Calculations on Li3CdZn2In3As3P3 (Pmm2) with r2SCAN meta-GGA yield a lightest principal electron mass of 0.07 m0, an effective electron mass m_n* in the direction of largest mass of 0.09 m0, an electron density-of-states effective mass of 0.07 m0, an energy separation to the next conduction band at the CBM of 0.83 eV, a closest approach in energy of the next band to the lowest conduction band in the vicinity of the CBM of 0.75 eV and an energy separation between the CBM and the opposite-spin conduction band edge of 0.00 eV. With r2SCAN+rVV10, we obtain for orthorhombic BiSbSe3 (Pnma) a lightest principal electron mass of 0.29 m0, an effective electron mass m_n* in the direction of largest mass of 0.67 m0, an energy separation to the next conduction band at the CBM of 0.51 eV, a closest approach in energy of the next band to the lowest conduction band in the vicinity of the CBM of 0.30 eV, an energy separation between the CBM and the opposite-spin conduction band edge of 0.00 eV and a lowest hole effective mass in any crystal direction of 0.90 m0. With r2SCAN+rVV10, we obtain for TlYTe4 (P4/nbm) a lightest principal electron mass of 0.26 m0, an effective electron mass m_n* in the direction of largest mass of 1.03 m0, an energy separation to the next conduction band at the CBM of 0.40 eV, a closest approach in energy of the next band to the lowest conduction band in the vicinity of the CBM of 0.29 eV, an energy separation between the CBM and the opposite-spin conduction band edge of 0.00 eV and a lowest hole effective mass in any crystal direction of 0.25 m0. Calculations on Ba2Ga2GeP2N8 (Pmn21) with r2SCAN+rVV10 yield a lightest principal electron mass of 0.30 m0, an effective electron mass m_n* in the direction of largest mass of 0.73 m0, an energy separation to the next conduction band at the CBM of 0.49 eV, a closest approach in energy of the next band to the lowest conduction band in the vicinity of the CBM of 0.38 eV, an energy separation between the CBM and the opposite-spin conduction band edge of 0.00 eV and a lowest hole effective mass in any crystal direction of 2.08 m0. With r2SCAN+rVV10, we obtain for CaGa2Si2As2 (R-3m) a lightest principal electron mass of 0.23 m0, an effective electron mass m_n* in the direction of largest mass of 0.79 m0, an energy separation to the next conduction band at the CBM of 0.31 eV, a closest approach in energy of the next band to the lowest conduction band in the vicinity of the CBM of 0.19 eV, an energy separation between the CBM and the opposite-spin conduction band edge of 0.00 eV and a lowest hole effective mass in any crystal direction of 0.07 m0. Calculations on Hf3O3N2 (Cmcm) with r2SCAN meta-GGA yield a lightest principal electron mass of 0.49 m0, an effective electron mass m_n* in the direction of largest mass of 18.43 m0, an energy separation to the next conduction band at the CBM of 0.04 eV, a closest approach in energy of the next band to the lowest conduction band in the vicinity of the CBM of 0.00 eV, an energy separation between the CBM and the opposite-spin conduction band edge of 0.00 eV and a lowest hole effective mass in any crystal direction of 0.82 m0. With r2SCAN+D4, we obtain for bismuthinite (bismuth(III) sulfide) (Pnma) a lightest principal electron mass of 0.37 m0, an effective electron mass m_n* in the direction of largest mass of 1.34 m0, an electron density-of-states effective mass of 0.81 m0, an energy separation to the next conduction band at the CBM of 0.38 eV, a closest approach in energy of the next band to the lowest conduction band in the vicinity of the CBM of 0.12 eV and an energy separation between the CBM and the opposite-spin conduction band edge of 0.00 eV. As measured, it has an electron mass of 0.76 m_e (polycrystal, 3.4e+19 carriers per cm³, 295 K). With r2SCAN meta-GGA, we obtain for Sr6YAl(BO3)6 (R-3) a lightest principal electron mass of 0.53 m0, an effective electron mass m_n* in the direction of largest mass of 0.54 m0, an electron density-of-states effective mass of 0.53 m0, an energy separation to the next conduction band at the CBM of 0.51 eV, a closest approach in energy of the next band to the lowest conduction band in the vicinity of the CBM of 0.43 eV and an energy separation between the CBM and the opposite-spin conduction band edge of 0.00 eV.